Computed values

GaNi2V (Fm-3m) | PBEsol | average volume per atom 12 Å³/atom [observed: volume = 12.23 Å³/atom (diffraction)]
Ga2NNi6 (Fm-3m) | PBEsol | average volume per atom 11 Å³/atom